At the HSE level, Mn2Zr2CSn2 [I4/mmm] (on the lattice of Mn2Zr2CGe2) shows a calculated band gap of 0.00 eV.
At the PBEsol+DMFT level, Au4Cr [No. 12] shows a calculated band gap of 0.00 eV.
According to HSE, InBiPb2S5 [No. 36] (on the lattice of Ba2BiInS5) has a calculated band gap of 2.03 eV.
At the HSE level, AlCdPdHf [No. 216] shows a calculated band gap of 0.00 eV.
At the GGA-PBEsol level, TaY3S7 [No. 63] shows a calculated band gap of 0.75 eV.
When C24H12 (P21/c) is measured, the optical gap is 2.8 eV (film, 100 nm, electron energy-loss spectroscopy). At the M06-2X level, C24H12 [P21/c] shows a calculated band gap of 5.17 eV.
According to HSE, ZrMgTe2 [No. 194] has a calculated band gap of 0.51 eV.
At the SCAN+rVV10 level, WMoGe2Si2 [No. 12] (at 2.5 GPa) shows a calculated band gap of 0.00 eV.
According to HSE, Cd4Cu2S5O [C2/m] (on the lattice of Ca4Cu2S5O) has a calculated band gap of 0.00 eV.
At the HSE level, NpAsS [No. 129] shows a calculated band gap of 0.00 eV.
According to r²SCAN, InCuIrTa [No. 216] has a calculated band gap of 0.36 eV.
According to r2SCAN+SOC, SnMg3Ag2Zr2 [No. 69] has a calculated band gap of 0.00 eV.
According to HSE, LiNbPt2 [P4/mmm] (+2% biaxial strain in the (001) plane) has a calculated band gap of 0.00 eV.
According to HSE, Pb2Ge3 [No. 160] has a calculated band gap of 0.00 eV.
According to revPBE0, AuScBaTe3 [No. 63] has a calculated band gap of 1.57 eV.
According to HSE, Cd2PbSe2Te [No. 71] has a calculated band gap of 0.00 eV.